First-principles data

hexagonal Y3Ir2AgIn3 (P-62m), 8 GPa / r²SCAN / atomic volume 20.3 A^3/atom
trigonal Cd3Zn3Se5Te (P3m1) / PBEsol / atomic volume 26.2 A^3/atom
rhombohedral Pt3Cu4 (R3m), (0001) biaxial strain, ε = -1% / r²SCAN / atomic volume 13.2 A^3/atom
monoclinic GaBr2I (C2/m), 2 GPa / r2SCAN+D3(BJ) / atomic volume 32.4 A^3/atom
HfZrPtCo (F-43m) / MS0 / atomic volume 17.3 A^3/atom
trigonal PdNi6Cu3Sn2 (P-3m1) / r²SCAN / atomic volume 12.6 A^3/atom
orthorhombic BaAgAlGa2 (Imm2) / SevenNet-l3i5 (machine-learned potential) / atomic volume 23.4 A^3/atom
trigonal Ba3SrNb2O9 (P-3m1), -1.2% axial strain in the [11-20] direction / MACE-MPA-0 (machine-learned potential) / atomic volume 16.4 A^3/atom; vs measured: unstrained Ba3SrNb2O9 (P63/mmc): volume = 16.33 Å³/atom (diffraction)
monoclinic YAlCl6 (C2), (001) biaxial strain, ε = -1% / rev-vdW-DF2 / atomic volume 25.3 A^3/atom
rhombohedral ordered Hf0.6Zr0.4O2 (R-3m) / PBEsol / atomic volume 10.6 A^3/atom
orthorhombic ZrNb6C2N5 (Imm2) / r²SCAN / atomic volume 11.1 A^3/atom
orthorhombic PbVS3 (Cmc2_1), ferromagnetic (001) sheets with alternating magnetization / PBEsol / atomic volume 22.4 A^3/atom